Computed values

Task: estimate the rev-vdW-DF2 result for Al2MgSe4 (P-42m, No. 111).
Answer: elastic constant C33 54.54 GPa, elastic constant C44 24.50 GPa, Poisson's ratio (Hill average) 0.290, longitudinal speed of sound in a polycrystal 4.309 km/s, transverse speed of sound in a polycrystal 2.343 km/s and elastic Debye temperature 265.5 K

Task: estimate the v2-sregTM result for BiMn2BaAs (I4mm, No. 107) (remark: not the ground state).
Answer: density of states within about 0.2 eV of the Fermi level 0.575 states/eV per atom, spin polarisation near the Fermi level -28.40 % and largest spin moment on one atom 2.382 μB

Task: estimate the r²SCAN result for Y2ScInN4 (Cmmm) (-3% uniaxial strain along [010], other dimensions held).
Answer: energy relative to the unstrained cell 13.12 meV/atom and uniaxial stress, positive in tension -10.70 GPa

Q: What does GGA-PBEsol give for chalcopyrite CdGeAs2 (I-42d) (+3% uniaxial strain along [110])?
A: The volume is 25.2 Å³/atom.

Task: estimate the LDA result for TiIr (Cmcm) (remark: doubtful: it includes the strain energy of another functional's geometry).
Answer: formation energy -0.88 eV/atom

Q: What does r2SCAN+D3(BJ) give for La2CCl2 (P-3m1, No. 164)?
A: The elastic constant C13 is 14.96 GPa, the elastic constant C33 is 32.46 GPa, the elastic constant C44 is 10.40 GPa and the Poisson's ratio (Hill average) is 0.278.

Q: What does PET-OMAD-S (machine-learned potential) give for Cu2LiRbBr4 (I222, No. 23)?
A: The shear modulus (Hill average) is 4.66 GPa, the Young's modulus (Hill average) is 12.30 GPa, the Poisson's ratio (Hill average) is 0.321, the longitudinal speed of sound in a polycrystal is 2.117 km/s, the transverse speed of sound in a polycrystal is 1.087 km/s and the elastic Debye temperature is 118.8 K.

Task: estimate the PET-MAD-S 1.6 (machine-learned potential) result for AlAgZr2 (P4/mmm, No. 123) (remark: without LO-TO splitting).
Answer: highest zone-center phonon frequency 311 cm-1

Experiment gives MoS2 (P63/mmc) a highest zone-centre phonon of 470 cm⁻¹ (300 K, infrared reflectivity).
Task: estimate the HSE06+D3 result for 3R-MoS2 (remark: without LO-TO splitting).
Answer: highest zone-center phonon frequency 495 cm-1

Task: estimate the MACE-MPA-0 (machine-learned potential) result for PbPtLi2Sr (I4mm, No. 107) (remark: without LO-TO splitting).
Answer: highest zone-center phonon frequency 323 cm-1

Task: estimate the PET-OMat-S (machine-learned potential) result for Cd2La (Fd-3m, No. 227).
Answer: longitudinal speed of sound in a polycrystal 3.125 km/s, transverse speed of sound in a polycrystal 1.532 km/s and elastic Debye temperature 171.5 K

Q: What does SevenNet-l3i5 (machine-learned potential) give for Hg3Te2Cl2 (I213)?
A: The formation energy is -0.43 eV/atom.